ZrHfN (Pmn2₁), point defect Nb_Zr, substitution level 1/8
functional: PBEsol
substitution energy E_sub: 0.5 eV

1T-HfS2 (P-3m1), sheet, 1 layer
functional: PBE+D3(BJ)
CBM effective mass: 0.42 mₑ

zinc-blende SiGe (F-43m), (110) surface, 5.9 Å film, hydrogen-capped
functional: revTPSS
ionization potential (IP): 4.8 eV

diamond-cubic Ge (Fd3̄m)
functional: PBEsol
atomic volume: 23 A^3/atom
experimental value: volume = 22.63 Å³/atom (298 K, diffraction)

TiAl (P-6m2), (11-20) surface, 7.2 Å film
functional: PET-OMat-S (machine-learned potential)
E_surf: 1.5 J m⁻²

Mg₂GeHfO₆ (R3), point defect Ga_Hf, substitution level 1/4
functional: PET-OMat-S+D3(BJ) (machine-learned potential)
substitution energy E_sub: 6.1 eV

ordered CaTe₀.₇₅Se₀.₂₅ (Pm3̄m), point defect S_Se, substitution level 1/4
functional: HSE06@PBE
calculated largest E_g near the Fermi energy: 2.481 eV
calculated electronic gap between occupied and empty levels: 2.481 eV

MoW₂ (Fmmm), (010) slab, thickness t = 11.1 Å
functional: PBEsol
E_surf: 3.4 J m⁻²

Ti₂ZrHfO₈ (C222)
functional: PBE
remark: doubtful: the cell and its end members may not have kept one structure
mixing enthalpy with respect to I4̄m2 ZrTiO₄ and I4̄m2 HfTiO₄: 0.600 meV/atom

InSc₂YN₄ (I4̄m2), point defect Y_In[0], simulation box of 32 atoms
functional: HSE06
calculated largest E_g near the Fermi energy: 1.647 eV
calculated electronic gap between occupied and empty levels: 1.647 eV

nadorite (PbSbO₂Cl), (100) slab, thickness t = 5.7 Å
functional: PBEsol
calculated minimum direct band gap: 1.956 eV

MgH2O2, Cd substituting for Mg in a sheet, 1 in 7
functional: HSE06@PBE
ionization potential (IP): 5.6 eV

ordered Ge₀.₅Si₀.₅O₂ (C222₁), (110) slab, thickness t = 10.0 Å
functional: PBE
electron affinity (EA): 4.3 eV

NaGe3P3 (Pmc21), neutral Ge vacancy (next to 1 Ge and 2 P), 28-atom cell, from the pure elements
functional: PBE
remark: doubtful: the cell, or its vacuum, may be too small for this result
E_f: 1.0 eV

Zr₃N₂ (R3̄c), (0001) slab, thickness t = 10.4 Å
functional: PBEsol
electron work function: 4.5 eV

AlGaScN₃ (I4mm), (110) slab, thickness t = 8.6 Å
functional: SCAN
ionization potential (IP): 4.3 eV

HfGeW₂O₁₀ (Pmm2)
functional: PBEsol
remark: doubtful: the cell and its end members may not have kept one structure
mixing enthalpy with respect to Pmma HfWO₅ and Pmma GeWO₅: -14.33 meV/atom

ordered GaSe₀.₇₅S₀.₂₅ (P3m1), point defect I_Se (site 2 of 3), substitution level 1/12
functional: PBE+D3
remark: doubtful
total spin magnetic moment of the cell: 0.111 μB
maximum site-projected spin moment: 0.018 μB

NiFeB₂ (P2₁/m)
functional: PBE
mean density of states in a window of roughly ±0.2 eV centred on E_F: 0.419 states/eV per atom

ordered In₀.₅Ga₀.₅Sb (P3m1), (112̄0) slab, thickness t = 8.9 Å
functional: HSE06
electron affinity (EA): 3.6 eV

AlNi (P6/mmm), (101̄1) slab, thickness t = 4.8 Å
functional: PBE
mean density of states in a window of roughly ±0.2 eV centred on E_F: 0.648 states/eV per atom

ZrHf₂Se₆, nanosheet
functional: PBE
electron affinity (EA): 5.0 eV

WCrSi4 (C2/m)
functional: MACE-MPA-0 (machine-learned potential)
heat of formation: -0.3 eV per atom

Tl3AsSe3 (R3m), (11-20) surface, 9.8 Å film
functional: HSE06@PBE
electron affinity (EA): 3.4 eV